Computed values

compound & symmetry & system & functional & result & expt. \\
\hline
Ag$_{2}$MgSiO$_{4}$ & No. 82 & at 4 GPa & DD-RSH-CAM & calculated E$_{g}$ 3.78 eV & - \\
NbW$_{2}$S$_{6}$ & No. 8 & on the lattice of NbW2Se6 & rVV10 & mean density of states in a window of roughly ±0.2 eV centred on E$_{F}$ 0.293 states/eV per atom & - \\
FeCo$_{6}$Ge & No. 187 & - & DFT (r2SCAN) & mean density of states in a window of roughly ±0.2 eV centred on E$_{F}$ 0.975 states/eV per atom; spin polarization P close to the Fermi level -67.50 %; elastic constant C$_{11}$ 166.0 GPa; elastic constant C$_{12}$ 299.7 GPa; elastic constant C$_{13}$ 129.9 GPa; elastic constant C$_{33}$ 280.8 GPa & - \\
thortveitite-type Sc2Ge2O7 & C2/m & at 3 GPa & DFT-PBEsol & atomic volume 12.2 Å³/atom & - \\
In2O3 & Cmc21 & +1.5% biaxial strain in the (001) plane & DFT-PBEsol & atomic volume 19.7 Å³/atom & unstrained In2O3 (R-3c): volume 12.61 Å³/atom (diffraction) \\
Co$_{2}$Pt$_{2}$PdNi & No. 99 & - & PET-OMat-S (machine-learned potential) & atomic volume 13.3 Å³/atom & - \\
ordered Cs$_{0.5}$Li$_{1.5}$S & No. 115 & - & DFT (r2SCAN) & formation energy per atom -1.08 eV per atom & - \\
Rb$_{4}$CuAgP$_{2}$ & No. 8 & - & vdW-DF2 & electron effective mass 0.30 mₑ & - \\